DFT results

[BLYP] hexagonal Fe5Si in P-62m, no. 189, +0.5% equibiaxial strain in (0001) (remark: doubtful): V/N = 12 Å3/atom
[PET-OMat-S (machine-learned potential)] NdZnAl in P-62m: V/N = 22 Å3/atom
[SCAN+rVV10] hexagonal Hf6Bi2P in P-62m, no. 189: V/N = 21 Å3/atom
[PET-OMAD-S (machine-learned potential)] tetragonal Hf5Ru3 in P4/mmm, no. 123: V/N = 18 Å3/atom
[HSE06] orthorhombic Sr2Cu2O5 in Pbam, no. 55, -1.2% strain applied along the [100] axis: V/N = 12 Å3/atom
[MS-PBEl] SnSb3 in Pmm2 (remark: doubtful: it relaxed to a cell whose proportions differ from the given one's by over 8%): V/N = 29 Å3/atom
[r²SCAN+rVV10] hexagonal YNiPb in P6_3/mmc, no. 194: V/N = 21 Å3/atom
[HSE06] orthorhombic MnPt3Pd in Imm2, no. 44 (remark: not the ground state; doubtful): V/N = 15 Å3/atom
[PBEsol] rhombohedral RuCoSi4 in R-3m, no. 166, at 15 GPa: V/N = 13 Å3/atom
[SevenNet-l3i5 (machine-learned potential)] tetragonal Ba2Pd4AuP3 in P-4m2, no. 115: V/N = 21 Å3/atom
[r²SCAN] NiPt2Cu5 in Pmmm: V/N = 13 Å3/atom
[rev-vdW-DF2] β-cristobalite-type germanium dioxide in I-42d, no. 122: V/N = 16 Å3/atom; vs measured: GeO2 (P42/mnm): volume 9.26 Å³/atom (diffraction)
[r²SCAN] orthorhombic VAlF5 in Immm, no. 71: V/N = 12 Å3/atom
[AM05] monoclinic In2F3 in C2/m, no. 12: V/N = 19 Å3/atom
[EAM (force field)] cubic TaCu3 in Fm-3m, no. 225: V/N = 13 Å3/atom
[r²SCAN] orthorhombic MgCd4Zn2Te7 in Imm2, no. 44: V/N = 33 Å3/atom
[r²SCAN] monoclinic Na3TaF8 (sodium octafluorotantalate) in C2/c, no. 15, -1% equibiaxial strain in (100): V/N = 12 Å3/atom; vs measured: unstrained Na3TaF8 (C2/c): volume 12.28 Å³/atom (153 K, diffraction)
[PBEsol] CoAl5 in P-3m1: V/N = 15 Å3/atom
[rigid-ion Morse (force field)] BaAl2TiO6 in R-3, R-3 order with 67% unlike pairs: V/N = 14 Å3/atom
[PBEsol] tetragonal Hg2SiTe4 in I-42m, no. 121: V/N = 33 Å3/atom
[PBEsol] tetragonal Rh2ZnNiBi8 in I4/mmm, no. 139: V/N = 25 Å3/atom
[PBEsol] Zr3Ru4Ge4 in Immm: V/N = 16 Å3/atom
[PET-OMat-S (machine-learned potential)] tetragonal KCoF3 (potassium cobalt fluoride) in P4/mmm, no. 123: V/N = 14 Å3/atom; vs measured: KCoF3 (Pm-3m): volume 13.49 Å³/atom (diffraction)
[PET-OMat-S (machine-learned potential)] β-diniobium carbide, at 9 GPa: V/N = 14 Å3/atom
[r²SCAN] orthorhombic NbRu2Al6 in Fmmm, no. 69 (remark: doubtful): V/N = 15 Å3/atom
[PBEsol] Mg2SiTe4 in I-42m: V/N = 33 Å3/atom
[PBEsol] tetragonal MnPtCo2 in P4/mmm, no. 123: V/N = 12 Å3/atom
[PBEsol] WAs2 in C2/m: V/N = 17 Å3/atom
[HSE06] Cs2NpI6 in Fm-3m: V/N = 50 Å3/atom
[TM] CuS in C2/m (remark: doubtful: it relaxed to a cell whose proportions differ from the given one's by over 8%): V/N = 14 Å3/atom; vs measured: CuS (P63/mmc): volume 16.96 Å³/atom (295 K, diffraction)
[r²SCAN] orthorhombic VPd4Au3 in Fmmm, no. 69, -3% equibiaxial strain in (001): V/N = 16 Å3/atom
[revTPSS] tetragonal BeCaO2 in I-42d, no. 122: V/N = 10 Å3/atom